DFT results

## AlAsBiGa (R3m, rhombohedral)
DFT (PBE) results
lowest zone-center optical phonon frequency (negative if imaginary): 43.18 1/cm

## LiCoO2 (P63mc), (11-20) surface, 5.7 Å film
DFT (PBE) results
mean nearest-neighbour (NN) spacing: 1.864 angstrom
geometric slab thickness excluding atomic radii: 4.160 angstrom
minimum nearest-neighbour distance: 1.837 angstrom

## InGaAl₂N₄ (indium gallium aluminum nitride) (P4̄2m, tetragonal), neutral nitrogen self-interstitial, 64-atom simulation cell, with respect to the elemental phases
DFT (PBE) results
remark: doubtful: it includes the strain energy of another functional's geometry
formation energy E_f: 4.04 eV

## Cd₃SSeTe (P3m1, trigonal), neutral cadmium vacancy defect (next to 3 S and 1 Te), 36-atom simulation cell, with respect to the elemental phases
DFT (PBE) results
formation energy E_f: 2.97 eV

## PtNiGe₂ (platinum nickel germanide) (Pmc2₁, orthorhombic), (010) slab, 17.9 Å thin film
DFT (PBE) results
vacuum work function: 4.68 eV

## alpha-quartz O₂Si
PBEsol+U results
atomic volume: 12.0 Å³ per atom
experiment: volume 12.56 Å³/atom (diffraction)

## VCr₂O₆ (vanadium chromium oxide) (P4₂/mnm, tetragonal), niobium incorporated on the vanadium sublattice, on 1 of 4 sublattice sites
DFT (PBEsol) results
lattice constant a: 4.482 angstrom
c-axis length: 8.630 angstrom
average bond length at the dopant site (6 nearest neighbors): 1.962 angstrom
volumetric strain based on volume per atom: 1.943 %

## wurtzite InP(101̄0) surface, 14.6 Å thin film
DFT (PBE) results
mean nearest-neighbour (NN) spacing: 2.546 angstrom
geometric slab thickness excluding atomic radii: 12.67 angstrom
minimum nearest-neighbour distance: 2.471 angstrom

## MgZnO₂ (magnesium zinc oxide) (R3̄m, rhombohedral), (101̄0) slab, 4.4 Å thin film
DFT (PBE) results
ionization potential (IP): 4.16 eV

## PtPd₂Ni₃Si₃ (platinum palladium nickel silicide) (Amm2, orthorhombic), (010) slab, 21.3 Å thin film
DFT (PBEsol) results
remark: doubtful: it includes the strain energy of another functional's geometry
γ_surf: 2.13 J/m^2

## K2Sn2CTe (P3m1), (11-20) surface, 3.8 Å film
DFT-LDA results
vacuum work function: 2.88 eV

## anti-NiAs-type NNb
DFT (PBE) results
electronic DOS in a window of about ±0.2 eV centered on the Fermi energy: 0.198 states/eV per atom
average band velocity magnitude at EF: 4.763 10⁵ m/s

## RbKH2 (R-3m)
DFT (PBE) results
remark: doubtful
orientationally averaged effective hole mass (harmonic average): 1.042 m0

## Fe₂CoNi intermetallic (Pmmm, orthorhombic)
SevenNet-l3i5 (machine-learned potential) results
bulk modulus B0: 220 GPa

## Cu2O (Pn-3m)
AM05 results
theoretical VBM–CBM gap: 0.46 eV
experiment: band gap 2.2 eV (cuprite)

## Al₂C₃N₃Ti₈ (P3m1, trigonal)
rSCAN results
electronic DOS in a window of about ±0.4 eV centered on the Fermi energy: 0.411 states/eV per atom